Computed values

BaZnH4 (F-43m, no. 216) by HSE06 hybrid DFT → calculated electronic band gap 3.50 eV
KAsH2 (P21/m), element: K by PBEsol, harmonic → lowest zone-centre optic phonon frequency in PBEsol (negative values denote imaginary modes) 32 cm^-1, PBEsol maximum zone-center phonon frequency without the nonanalytic term 2024 cm^-1, lowest cell-doubling zone-boundary phonon frequency from PBEsol (imaginary frequencies given as negative) 20 cm^-1, PBEsol frequency of the most unstable phonon mode (negative, or 0 if no mode is unstable) 0 cm^-1, upper edge of the PBEsol phonon spectrum 2034 cm^-1, centroid of the PBEsol phonon density of states 530 cm^-1
MgGaCl3 (R-3) by HSE06 hybrid DFT → calculated direct gap E_g^dir 4.51 eV
CaCd2P2 (P-3m1) by r2SCAN meta-GGA → electron density-of-states effective mass 0.18 m_e, minimum directional electron effective mass 0.15 m_e, electron effective mass in the heaviest direction 0.39 m_e, energy separation to the next conduction band at the CBM 0.14 eV, hole DOS mass 0.92 m_e, lowest hole effective mass in any crystal direction 0.44 m_e
strontium metaborate (Pbcn, no. 60) by r2SCAN+rVV10 → static dielectric constant ε_0 6.2
LiN (P6/m, no. 175) by r2SCAN meta-GGA → volumetric mass density 1.68 g/cm³, decomposition energy (negative if stable) 49 meV per atom, E_coh per atom 3.52 eV per atom, density of states at the Fermi energy 0.28 per eV per atom
PtGeO4 (Fdd2, no. 43) by G₀W₀@r2SCAN → lowest direct r2SCAN+G0W0 bandgap 2.73 eV, G₀W₀/r²SCAN gap difference E_g(direct) − E_g(fundamental) 0.05 eV
Mg2PdIn2 (I4/mmm, no. 139) by r2SCAN+rVV10 → volumetric mass density 6.35 g/cm³, decomposition energy (negative if stable) 35 meV per atom, E_coh per atom 3.03 eV per atom, density of states at the Fermi energy 0.31 per eV per atom
Ga4GeSiS4 (P3m1, no. 156) by r2SCAN+D4, averaged at 300 K → average hole effective mass 0.41 m_e
HoZn3 (Pnma) by r2SCAN meta-GGA → cell volume per atom 17.7 Å^3/atom [measured: volume = 18.45 Å³/atom (diffraction)]
aluminum antimonate (Cmmm, no. 65) by HSE06 hybrid DFT → calculated direct gap E_g^dir 3.95 eV, volumetric mass density 5.80 g/cm³, decomposition energy (negative if stable) 8 meV per atom
potassium lanthanum sulfide (R-3m, no. 166) by r2SCAN meta-GGA → formation enthalpy -2.20 eV per atom
NaZn2ScS4 (P-3m1, no. 164) by r2SCAN meta-GGA → cell volume per atom 20.0 Å^3/atom
Lu2HBr2 (R-3m, no. 166) by r2SCAN+rVV10, for the best-conducting or the mean polarisation → lowest plasmon energy for the electric field along the most conductive direction or averaged over directions 1.08 eV
Zr2TcAg (Fm-3m) by DFT (PBE) → cell volume per atom 19.0 Å^3/atom
PtSiS (P213), temperature: 300 by r2SCAN meta-GGA → lattice thermal conductivity along the most conductive direction at room temperature (BTE, r2SCAN) 42.45 W/m·K, mean κ_lat at room temperature with no phonon–isotope scattering (r2SCAN phonon BTE) 43.60 W/m·K, four-phonon scattering rate of heat-carrying phonons normalized to their total rate at room temperature (Boltzmann equation, r2SCAN functional) 4 %, phonon mean free path at which the normalized cumulative κ_L reaches 0.5 (BTE with r2SCAN, T = 300 K) 262.3 nm